DFT results

compound & space group & system & functional & calculated bandgap [eV] & expt. \\
\hline
Y₆MoO₁₂ & R3̄ & uniaxial strain ∥ [112̄0]: +1.5% & HSEsol & 3.61 & - \\
NaInO₂ & R3m & - & HSEsol & 3.47 & NaInO2 (rhombohedral delafossite, R-3m): band gap = 3.9 eV (powder, diffuse reflectance spectroscopy) \\
rock-salt ZnO & Fm3̄m & uniaxial strain ∥ [111]: -0.5% & HISS & 3.82 & unstrained ZnO (P63mc): band gap = 3.2 eV (300 K) \\
NbPtAl₂ & P4/mmm & uniaxial strain ∥ [001]: -0.75% & hybrid DFT (HSE06) & 0.00 & - \\
La₂AgGa₃ & Cm & - & DFT (r2SCAN) & 0.00 & - \\
HfNI & P4/nmm & with the lattice vectors of ThNI & r2SCAN+rVV10 & 1.37 & - \\
Mg₂InPN₄ & Pmn2₁ & - & DD-RSH-CAM & 3.99 & - \\
Lu2CCl2 & R-3m & at 4.5 GPa & r2SCAN+D3(BJ) & 1.08 & - \\
Sr₂CdSb₂ & Cmc2₁ & uniaxial strain ∥ [001]: +1% & LAK & 1.12 & - \\
Cs₄TlBr₅ & I4 & (001) biaxial strain, ε = -0.5% & DFT-LDA & 3.58 & - \\
Al₃N₂As & P6₃mc & with the lattice vectors of Ga₃N₂As & mTASK & 0.00 & - \\
Sn₂Pb₅Si & P3m1 & - & HSEsol & 0.00 & - \\
TaNbAs4 & Cm & -3% uniaxial strain along [001] & HISS+SOC & 0.00 & - \\
Cd₂PAt & I4̄2d & - & hybrid DFT (HSE06) & 1.48 & - \\
V₂BC & Amm2 & - & rev-vdW-DF2 & 0.00 & - \\
Ca2PI & P-3m1 & - & hybrid DFT (HSE06) & 2.11 & - \\